Simulation summary

formula & symmetry & case & theory & remark & result & experiment \\
\hline
orthorhombic FeCo$_2$Si$_2$ & Pmma & - & r2SCAN meta-GGA & the magnetic order is undecided & magnetic moment 0.00 μB per atom & - \\
trigonal InZr$_2$Te$_4$ & P$\bar{3}$m1 & - & r2SCAN+rVV10 & with spin-orbit coupling & energy above competing phases 43 meV/atom & - \\
(30$\bar{1}$)-oriented monoclinic Ag$_2$Ga$_2$Se$_3$S surface & C2 & - & r2SCAN+rVV10 & - & surface energy 0.56 J/m² & - \\
monoclinic Cu$_{16}$Cd$_8$GeSi$_7$Se$_{24}$S$_8$ & Cm & - & r2SCANh & - & magnetic moment 0.00 μB per atom & - \\
B20 nickel monosilicide & - & Te in dilute solid solution & r2SCAN meta-GGA & - & heat of solution of Te 3.49 eV; heat of solution of Te at saturation 3.59 eV; change of volume by one atom of Te 15.0 Å³ & - \\
(001)-oriented tetragonal Y$_4$ZrN$_5$ surface & I4/m & - & r2SCAN meta-GGA & - & surface energy 1.18 J/m² & - \\
monoclinic AgPt$_2$Se$_4$ & P2/m & - & HSE06 hybrid DFT & - & theoretical least direct gap 1.15 eV; theoretical band gap with spin-orbit coupling 0.71 eV & - \\
tetragonal Ag$_2$CdSiS$_4$ & I$\bar{4}$2m & - & HSE06 hybrid DFT & - & theoretical band gap 2.10 eV & Ag2CdSiS4 (Pmn21): band gap = 2.56 eV (powder, diffuse reflectance) \\
tetragonal La$_5$Si$_3$ & I4/mcm & - & r2SCAN meta-GGA & - & volume 28.3 Å³ per atom & volume = 28.05 Å³/atom (diffraction) \\
(001)-oriented triclinic Te$_2$O$_3$F$_2$ surface & P$\bar{1}$ & - & HSE06, as a correction to r2SCAN+rVV10 & - & ionisation energy by HSE06 at the most stable face 8.01 eV; electron affinity by HSE06 3.23 eV & - \\
trigonal Mg$_2$ZnAs$_2$ & P3m1 & point defect H$_{i}$ & the study of a defect (r2SCAN, against HSE06's band edges) & - & defect's formation energy in mid-gap, under the growth that favours it 1.85 eV & - \\
orthorhombic NdPtAl & Pnma & - & r2SCAN meta-GGA & - & volume 20.9 Å³ per atom & - \\
tetragonal Rb$_2$MgSnTe$_4$ & I$\bar{4}$2m & point defect V$_{Sn}^{0}$, at the Sn-rich extreme & r2SCAN+rVV10 & - & formation energy 2.85 eV & - \\
Y8WNi8Bi7 & F-43m & (112) surface & r2SCAN meta-GGA & - & work function 3.44 eV & - \\
zinc-blende magnesium selenide & F$\bar{4}$3m & - & HSE06 hybrid DFT & - & theoretical least direct gap 3.62 eV; theoretical band gap with spin-orbit coupling 3.49 eV & band gap = 4.05 eV (zinc blende, 300 K), band gap = 4.0 eV (zincblende) \\
rhombohedral Ti$_7$Sn$_4$ & R$\bar{3}$m & - & r2SCAN+rVV10 & - & largest atomic moment 0.69 μB; magnetisation 0.00 T; size of the spin polarisation at Fermi level 0.00 % & - \\